DFT results

| Crystal | Symmetry | Case | Functional | Remark | Result | lab value |
|---|---|---|---|---|---|---|
| Te3O5Se4 | #38 | at the lattice parameters of W3O5Se4 | rev-vdW-DF2 | - | ⟨dNN⟩ 2.078 Å; mean radius of the first coordination shell around the tellurium site 1.973 Å | - |
| ordered Hf0.5Zr0.5O2 | #7 | ε_biax = -1.6% in the (001) plane | vdW-DF | - | volume per atom 12 Å³/atom | - |
| AuAg7InSn | Pm | - | SevenNet-0 (machine-learned potential) | - | bulk modulus K 73 GPa | - |
| MgZnHgTe3 | #44 | ε_biax = +1% in the (001) plane | SCAN | - | computed Eg 0.8 eV | - |
| AgFeC2O6 | #148 | -3% [0001] uniaxial strain | PBE | not the ground state | magnetic moment per atom 0.5 μ_B/atom | - |
| MgFeO3 | R-3 | +1% uniaxial strain along [0001] | PET-OMat-S (machine-learned potential) | - | volume per atom 10 Å³/atom | - |
| Bi2CdS4 | #122 | - | PBE | - | computed Eg^dir 1.393 eV | - |
| TlReS4 | #141 | - | PBE | - | unit cell dimension a 6.684 Å; unit-cell parameter c 16.94 Å; density 4.554 g/cm^3; ⟨dNN⟩ 2.361 Å; minimum distance from S to its nearest neighbors 2.155 Å; distance from S to its farthest first-shell neighbor 2.155 Å | - |
| Sr2MoO4 | I4/mmm | at 6 GPa | PBEsol | - | unit cell dimension a 3.837 Å; unit-cell parameter c 12.66 Å; density 5.974 g/cm^3; ⟨dNN⟩ 2.092 Å | Sr2MoO4 (K2MgF4 type, I4/mmm) at ambient pressure: a = 3.92, c = 12.84 Å |
| RhPtCu2 | #123 | at the lattice parameters of RhPtAl2 | PBEsol | - | DOS near EF (about ±0.2 eV) 1.362 states/eV per atom; average band velocity magnitude at EF 2.560 10⁵ m/s; spin polarization near EF -31.64 %; max. atomic spin moment ms 0.628 μ_B; isotropically averaged Drude plasma energy 5.604 eV; unscreened plasma energy in the basal plane 5.474 eV | - |
| Cu3TeS3Cl | #160 | ε_biax = -2.4% in the (10-10) plane | PBE | - | volume per atom 20 Å³/atom | unstrained Cu3TeS3Cl (R3m): volume = 20.34 Å³/atom (293 K, diffraction) |
| ordered Sn0.5Ge0.25Si0.25O2 | #6 | - | PBE+D3(BJ) | - | direction-averaged hole mass mh (harmonic mean) 1.771 m_e | - |
| Ga3AlN4 | P3m1 | -0.5% biaxial strain in the (0001) plane | LDA | - | εzz (z normal to the (0001) plane) 0.254 % | - |
| L12 MnZn3 | - | - | rSCAN | not the ground state | DOS near EF (about ±0.2 eV) 0.478 states/eV per atom; average band velocity magnitude at EF 6.678 10⁵ m/s; spin polarization near EF -42.64 %; max. atomic spin moment ms 3.454 μ_B | MnZn3 (α): ordered moment = 2.5 μB (for Mn, neutron diffraction) |
| RhO2 | - | two-dimensional crystal, at the lattice parameters of PtO2 | PBEsol | - | DOS near EF (about ±0.2 eV) 0.985 states/eV per atom | - |
| IrAgCdSn | #4 | ε_biax = +1.6% in the (100) plane, all other strains zero | revPBE | - | computed Eg 0.0 eV | - |